Calculated properties

Crystal  Space group  experiment  Functional  Remark  Formation energy from the elements [eV per atom]
Dy2Ni6Ge3  P-62m  -  DFT-PBE  -  -0.51
Pb2HfTiO6  P4/mmm  -  SCAN  doubtful: it includes the strain energy of another functional's geometry  -2.69
lanarkite-type Pb2MoO5  -  formation enthalpy = -1274 kJ/mol, or -1.651 eV/atom (298.15 K, solution calorimetry)  LAK  -  -2.01
ordered Ge0.75Si0.25O2  C2/m  -  DFT (LDA)  doubtful: it includes the strain energy of another functional's geometry  -2.28
CoNi2Si6  P-3m1  -  DFT-r2SCAN  -  -0.41
LuTaO4  Cmmm  -  DFT-PBE  -  -3.22
Ta2CS  Amm2  -  DFT-PBEsol  -  -0.33
MnFeCo  Fmm2  -  DFT-PBE  -  0.04
KInF4  I-4m2  -  revPBE  -  -2.42
Y3CuAg2Mg3  Amm2  -  DFT-PBEsol  -  -0.08
thortveitite-type Cd2As2O7  C2/m  -  MACE-MPA-0+D3(BJ) (machine-learned potential)  -  -1.42
Tm2Ni3Al9  Cmcm  -  DFT-PBE  -  -0.55
Zn6TeS2Se3  C2  -  PET-OMAD-S (machine-learned potential)  -  -0.66
BaPbZr2O6  Pmm2  -  DFT-PBEsol  doubtful: it includes the strain energy of another functional's geometry  -2.96
GeBiSb3Te7  P3m1  -  PET-OMAD-S (machine-learned potential)  doubtful: it includes the strain energy of another functional's geometry  -0.12
Sn5C3  P-43m  -  DFT-r2SCAN  -  0.94